Simulation summary

Within HSE06, a neutral O vacancy (site 4 of 8) in LiNb3O8 [P1] (36-atom cell) is found to have a theoretical widest band gap in the vicinity of the Fermi level of 3.303 eV, a theoretical electronic gap between occupied and empty levels of 0.534 eV, a M_tot per cell of 2 Bohr magnetons and a maximum local spin moment of 0.396 Bohr magnetons. When undoped LiNb3O8 (P21/c) is measured, the band gap is 3.76 eV (powder, diffuse reflectance).

Within PET-OMAD-S (machine-learned potential), the (101) YMg₄Ca₅ surface [P4/mmm] (slab thickness = 15.2 Å) is found to have a surface energy γ of 0.64 J m⁻².

Ba₃SiS₃O₂ [Cmm2] was studied in SevenNet-0+D3(BJ) (machine-learned potential), where its Debye characteristic temperature from elastic data equals 205.0 K.

the (110) Mn₂NbZr surface [Fm3̄m] (slab thickness = 4.4 Å) was studied in MS-PBEl, where its E_vac − EF equals 3.80 eV.

Within PET-OMat-S (machine-learned potential), BaAuIn2Si [Fmm2] is found to have a mean atomic volume of 26.0 Å3/atom.

Within PBEsol, a neutral selenium-on-sulfur antisite (Se_S) (site 3 of 4) in Pb₇S₄Se₃ [P1] (28 atoms per supercell) (remark: doubtful: the cell, or its vacuum, may be too small for this result) is found to have an average displacement of first-nearest-neighbor atoms away from the defect site of 0.028 Å.

Within LDA, arsenic substituting for germanium (As_Ge) (site 2 of 7) in SnGe₆ [Imm2] (1 in every 24 substituted) is found to have a D(E) averaged from about 0.4 eV below to about 0.4 eV above EF of 0.159 states/eV per atom.

the (100) AlCu₅Ni₂Pt₂ surface [C2] (slab thickness = 4.2 Å) was studied in HSE06, where its E_vac − EF equals 4.96 eV.

IrPdPtAgO6 [R3] was studied in r2SCAN, where its Debye characteristic temperature from elastic data equals 257.7 K.

Within LDA, the (010) surface of MgZn3SeTe3 [Cm] (10.7 Å film) is found to have a theoretical Eg of 1.71 eV.

In₄Cu₂AuNi₅ [P3m1] was studied in PBEsol, where its D(E) averaged from about 0.4 eV below to about 0.4 eV above EF equals 0.516 states/eV per atom.

Cu₁₆Rh₄Ti₃Ta [P4̄3m] was studied in r2SCAN, where its volumetric mass density equals 9.659 g/cm³, its avg. NN distance rNN equals 2.499 Å, its unit-cell edge length a equals 6.704 Å, its mean nearest-neighbour (NN) distance of tantalum for a coordination number of 16 equals 2.807 Å and its mean nearest-neighbour (NN) distance of titanium for a coordination number of 16 equals 2.812 Å.

Within PBEsol, a neutral zinc-on-zirconium antisite (Zn_Zr) in InZnCoZr [F4̄3m] (32 atoms per supercell) is found to have a D(E) averaged from about 0.4 eV below to about 0.4 eV above EF of 0.607 states/eV per atom, a spin polarisation of the electronic states near the Fermi level of -5.63 %, a M_tot per cell of 0.871 Bohr magnetons and a maximum local spin moment of 0.341 Bohr magnetons.

Na₂Sb₂Se₃S [Pm] was studied in r2SCAN, where its median optical excitation energy equals 3.545 eV and its ΔE_mix vs. R3̄m NaSbSe₂ and R3̄m NaSbS₂ equals 4.151 meV atom⁻¹.

Within r2SCAN+rVV10, PtTiSe₃Te [P3m1] is found to have a D(E) averaged from about 0.4 eV below to about 0.4 eV above EF of 0.416 states/eV per atom.

Sb₂OSSe [C2/m] was studied in r2SCAN+D3(BJ), where its ΔEf equals -0.72 eV atom⁻¹.

Cu₄Pt₃ [R3] was studied in PBEsol, where its ΔEf equals -0.09 eV atom⁻¹.

Mn₃Ge [R3̄m] was studied in LDA, where its magnetic moment equals 1.51 μ_B/atom. Measurements on Mn3Ge (D0_22, I4/mmm) find a saturation moment per atom of 0.23 μB (298 K, composition Mn3.4Ge).

Mg substituting for In in In2MnTeO8 [Cmmm] (1 in 4) was studied in HSE06, where its theoretical widest band gap in the vicinity of the Fermi level equals 0.980 eV, its theoretical electronic gap between occupied and empty levels equals 0.537 eV, its M_tot per cell equals 5 Bohr magnetons and its maximum local spin moment equals 2.980 Bohr magnetons.

Scandium substituting for aluminum (Sc_Al) (6-fold site) in theta-aluminum oxide (1 in every 24 substituted) was studied in PBEsol, where its energy of substitution equals -0.88 eV.

A neutral Nb vacancy in Nb2CrMn [P4/mmm] (32-atom cell) was studied in HSE12, where its D(E) averaged from about 0.4 eV below to about 0.4 eV above EF equals 0.498 states/eV per atom.

The (001) surface of TiCu4 [Pnma] (19.2 Å film) was studied in PBEsol, where its E_vac − EF equals 4.86 eV.

Within HISS, a freestanding sheet of Sn₃VSSe₇ [Pm] (2L) (remark: doubtful: this k-mesh is coarse for a metal) is found to have an ionization potential (IP) of 6.45 eV.

A neutral nitrogen-site vacancy (V_N) (site 3 of 8) in Al₄GaB₃N₈ [Cm] (32 atoms per supercell) was studied in CAM-B3LYP (remark: doubtful), where its theoretical widest band gap in the vicinity of the Fermi level equals 4.168 eV.